compound; symmetry; system; theory; remark; result; lab value
GeSc2Se2Te2; R3m; -; PET-MAD-S 1.6 (machine-learned potential); -; lowest optical-branch frequency at the BZ center (negative for an imaginary mode) 15.17 cm⁻¹; -
half-Heusler NiTiSi; -; -; DFT-PBEsol; -; "lowest optical-branch frequency at the BZ center (negative for an imaginary mode) 304.1 cm⁻¹; optical birefringence (extraordinary minus ordinary) 0.000"; -
AlPdRhFe; Pmmm; -; DFT-PBEsol; not the ground state; lowest optical-branch frequency at the BZ center (negative for an imaginary mode) 56.86 cm⁻¹; -
Ge3C; P3m1; -; PET-OMAD-S (machine-learned potential); -; lowest optical-branch frequency at the BZ center (negative for an imaginary mode) -232.5 cm⁻¹; -
InGaS2; -; sheet, on the lattice of InGaSe2; PET-OMAD-S+D3(BJ) (machine-learned potential); -; lowest optical-branch frequency at the BZ center (negative for an imaginary mode) 49.21 cm⁻¹; -
AgAl3; P4/mmm; -3% biaxial strain in the (001) plane; DFT-PBE; -; lowest optical-branch frequency at the BZ center (negative for an imaginary mode) 70.75 cm⁻¹; -
FeTiLa2O6; Fm-3m; -; PET-OMat-S (machine-learned potential); -; lowest optical-branch frequency at the BZ center (negative for an imaginary mode) -217.0 cm⁻¹; -
Mn9PtFe2; P4/mmm; -; MACE-MPA-0 (machine-learned potential); -; lowest optical-branch frequency at the BZ center (negative for an imaginary mode) 89.78 cm⁻¹; -
SnSi5Ge6; C2; biaxially strained by +2% in the (010) plane; PET-MAD-S 1.6 (machine-learned potential); -; lowest optical-branch frequency at the BZ center (negative for an imaginary mode) 83.04 cm⁻¹; -
SiSn; P63mc; +1% biaxial strain in the (0001) plane; DFT (LDA); -; lowest optical-branch frequency at the BZ center (negative for an imaginary mode) 43.00 cm⁻¹; -
Pb2Ir3Se2; R-3m; -; DFT-r2SCAN; -; lowest optical-branch frequency at the BZ center (negative for an imaginary mode) -60.87 cm⁻¹; -
Heusler InCu2La; -; -; WC; -; lowest optical-branch frequency at the BZ center (negative for an imaginary mode) 91.24 cm⁻¹; -
GaS; -; nanosheet, uniaxially strained in-plane by +0.8%, normal to a shortest lattice vector; DFT-PBE; -; lowest optical-branch frequency at the BZ center (negative for an imaginary mode) 68.27 cm⁻¹; -
RuZrN2; R-3m; biaxially strained by +2% in the (0001) plane; DFT-PBE; -; lowest optical-branch frequency at the BZ center (negative for an imaginary mode) 100.6 cm⁻¹; -
alpha-cristobalite SiO2; P4_12_12; ε_biax = +3.6% in the (001) plane, all other strains zero; DFT-PBEsol; -; "lowest optical-branch frequency at the BZ center (negative for an imaginary mode) 28.32 cm⁻¹; mean high-frequency relative permittivity 2.170; mean long-wavelength refractive index 1.473; optical birefringence (extraordinary minus ordinary) -0.014"; "unstrained SiO2 (P41212): electronic permittivity = 2.2 (along c); unstrained SiO2 (low-cristobalite, P41212): refractive index = 1.485 (at 589 nm, 298 K, synthetic, mean index, white light, immersion); unstrained SiO2 (α-cristobalite, P41212): size of the birefringence = 0.003 (single crystal, average value for the natural mineral)"
GaInPSb; R3m; biaxially strained by -1.5% in the (0001) plane; PET-OMAD-S (machine-learned potential); -; lowest optical-branch frequency at the BZ center (negative for an imaginary mode) 32.84 cm⁻¹; -